Task: estimate the rev-vdW-DF2 result for 3R-tungsten disulfide (+2.4% uniaxial strain along [11-20]).
Answer: theoretical min. direct gap 1.726 eV
Measurements on unstrained WS2 (3R, R3m) find a smallest direct gap of 2.06 eV (77 K, A exciton transition energy, exciton binding not added).

Task: estimate the mBEEF result for Cd₃SnTe₄ in I4̄2m.
Answer: theoretical min. direct gap 1.695 eV

Task: estimate the TASK result for InAl₃As₃P in Pm.
Answer: theoretical min. direct gap 2.360 eV

Task: estimate the hybrid DFT (HSE06) result for TaOs₂In in Fm3̄m (remark: doubtful).
Answer: theoretical min. direct gap 1.015 eV

Task: estimate the hybrid DFT (HSE06) result for SnGe2S6 in C2/c.
Answer: theoretical min. direct gap 3.021 eV

Q: What does hybrid DFT (HSE06) give for Rb₂MgO₂ in Ibam?
A: The theoretical min. direct gap is 4.301 eV, the mh* (harmonic average over directions) is 2.074 m_e, the arithmetic mean of the Voigt and Reuss shear moduli is 13.05 GPa, the E_VRH is 35.20 GPa, the Poisson's ratio νH in the Hill approximation is 0.349 and the longitudinal wave velocity of the polycrystalline aggregate is 3.778 km s⁻¹.

Q: What does HISS give for Cu₂GeO₃ in Imm2 (remark: doubtful)?
A: The theoretical min. direct gap is 2.272 eV.

Task: estimate the r2SCAN50 result for LiCa₂PO in P4/mmm.
Answer: theoretical min. direct gap 3.498 eV

Task: estimate the DFT-PBEsol result for ZnInAlTe₄ in I4̄.
Answer: theoretical min. direct gap 1.099 eV

Task: estimate the hybrid DFT (HSE06) result for AgGa2PTe2 in I-4m2.
Answer: theoretical min. direct gap 0.959 eV

Q: What does DD-RSH-CAM give for gamma-cesium lead triiodide (-0.5% biaxial strain in the (001) plane)?
A: The theoretical min. direct gap is 3.866 eV.

Task: estimate the M08-SO result for Ba3In2O6 in I4/mmm (-1% biaxial strain in the (110) plane).
Answer: theoretical min. direct gap 5.051 eV

Task: estimate the DFT-PBEsol result for cubic perovskite strontium metasilicate.
Answer: theoretical min. direct gap 3.683 eV

Q: What does WC give for ScInAlN3 in P3m1 (-1.5% uniaxial strain along [1-100])?
A: The theoretical min. direct gap is 2.050 eV.

Task: estimate the hybrid DFT (HSE06) result for Li₂H₄O₂BrI in Pmm2 (-0.5% uniaxial strain along [001]).
Answer: theoretical min. direct gap 4.973 eV

Q: What does PBE0-1/3 give for KTlS₃ in Cmc2₁?
A: The theoretical min. direct gap is 2.744 eV.

Task: estimate the MS2 result for MgZnSe₂ in I4̄2d.
Answer: theoretical min. direct gap 2.509 eV

Q: What does rev-vdW-DF2 give for HfZrGe₂O₈ in Cm?
A: The theoretical min. direct gap is 4.128 eV.

Q: What does DFT (LDA) give for indium monosulfide (InS) in Fmm2?
A: The theoretical min. direct gap is 0.725 eV.
When InS (β, orthorhombic) is measured, the smallest direct gap is 2.58 eV.

Task: estimate the DSH result for BaZnOSe in Cmcm.
Answer: theoretical min. direct gap 3.613 eV

Task: estimate the hybrid DFT (HSE06) result for Cd₂AlPN₄ in Pmn2₁.
Answer: theoretical min. direct gap 2.416 eV and mh* (harmonic average over directions) 1.306 m_e

Task: estimate the hybrid DFT (HSE06) result for LiInAs in P-3m1 (on the lattice of LiInP).
Answer: theoretical min. direct gap 1.163 eV

Task: estimate the HSE06+D3 result for AuC₂N₃ in Cmcm (+2.4% biaxial strain in the (001) plane).
Answer: theoretical min. direct gap 3.961 eV, strain energy per atom 0.260 meV atom⁻¹ and average in-plane stress (tensile positive) 0.369 GPa

Task: estimate the GW (G₀W₀@r2SCAN) result for AgHg₂AlSe₂S₂ in Cm.
Answer: theoretical min. direct gap 0.897 eV

Task: estimate the GW (G₀W₀@HSE06) result for ferroelectric lithium niobate (-1% biaxial strain in the (11-20) plane).
Answer: theoretical min. direct gap 5.689 eV
In experiments on unstrained LiNbO3 (R3c), the smallest direct gap is 3.8 eV (single crystal, optical absorption).

Q: What does PBEsol+D3(BJ) give for CsMg₄Bi₃ in P4/mmm?
A: The theoretical min. direct gap is 0.524 eV.

Q: What does DFT-PBEsol give for RbKPdBr₄ in Pmmm?
A: The theoretical min. direct gap is 1.255 eV.

Task: estimate the PBE0 result for AgSc₂AsSe₂ in I4̄m2.
Answer: theoretical min. direct gap 3.122 eV

Q: What does HISS give for MgSbSe2I in C2/m (+1.6% uniaxial strain along [100], other dimensions held)?
A: The theoretical min. direct gap is 2.199 eV.

Q: What does hybrid DFT (HSE06) give for Na2HgSe2 in I4/mmm?
A: The theoretical min. direct gap is 2.307 eV.

Task: estimate the r2SCANh result for Hf2SnSSe5 in Cm (+2% uniaxial strain along [010]).
Answer: theoretical min. direct gap 1.205 eV

Q: What does PBEsol+D3(BJ) give for hexagonal cadmium telluride (+3% biaxial strain in the (11-20) plane)?
A: The theoretical min. direct gap is 0.538 eV.
As measured, CdTe (P63mc) has a band gap of 1.47 eV (film, UV-Vis absorption).